{"compound": "FePS3", "space_group": "C2/m", "measured": "volume = 19.57 Å³/atom (diffraction)", "method": "revPBE", "mean atomic volume [A^3/atom]": 28.0}
{"compound": "B4Ce", "space_group": "P4/mbm", "measured": "volume = 10.62 Å³/atom (diffraction)", "method": "vdW-DF-cx", "mean atomic volume [A^3/atom]": 10.4}
{"compound": "tetragonal STl", "space_group": "I4/mcm", "measured": "volume = 25.76 Å³/atom (diffraction)", "method": "PBE0", "mean atomic volume [A^3/atom]": 27.1}
{"compound": "LiNb3O8", "space_group": "P2_1/c", "measured": "band gap = 3.71 eV (powder, diffuse reflectance)", "method": "r2SCAN+rVV10", "calculated band gap [eV]": 3.60}
{"compound": "η-AuSn4", "space_group": "Ccce", "measured": "AuSn4 (Aea2): formation enthalpy = -39.5 kJ/mol (solution calorimetry)", "method": "PBE", "formation enthalpy [eV atom⁻¹]": -0.07}
{"compound": "O12P3RbTi2", "space_group": "R-3c", "method": "r2SCAN0", "calculated Eg (direct) [eV]": 5.66}
{"compound": "D019 Al3Y", "measured": "a = 6.276, c = 4.582 Å", "method": "revPBE+D3", "unit-cell edge length a [Å]": 6.134, "c-axis lattice parameter [Å]": 4.567}
{"compound": "CuSiO3·H2O dioptase", "method": "BEEF-vdW", "C33 [GPa]": 145, "C44 [GPa]": 38.1, "C66 [GPa]": 36.0}
{"compound": "DyVO4", "space_group": "I41/amd", "measured": "C66 = 15 GPa", "method": "HSE06+D3", "C33 [GPa]": 346, "C44 [GPa]": 51.5, "C66 [GPa]": 17.4}
{"compound": "D024 Pd3Zr", "space_group": "P6_3/mmc", "measured": "a = 5.612, c = 9.232 Å (D0_24)", "method": "RPBE", "unit-cell edge length a [Å]": 5.728, "c-axis lattice parameter [Å]": 9.417}
{"compound": "Ba5Nb4O15", "space_group": "P-3m1", "method": "r2SCAN", "ε∞": 4.61}
{"compound": "cubic SZn", "measured": "C44 = 44.83 GPa (zinc blende)", "method": "r2SCANh", "C33 [GPa]": 108, "C44 [GPa]": 50.4, "C66 [GPa]": 50.4}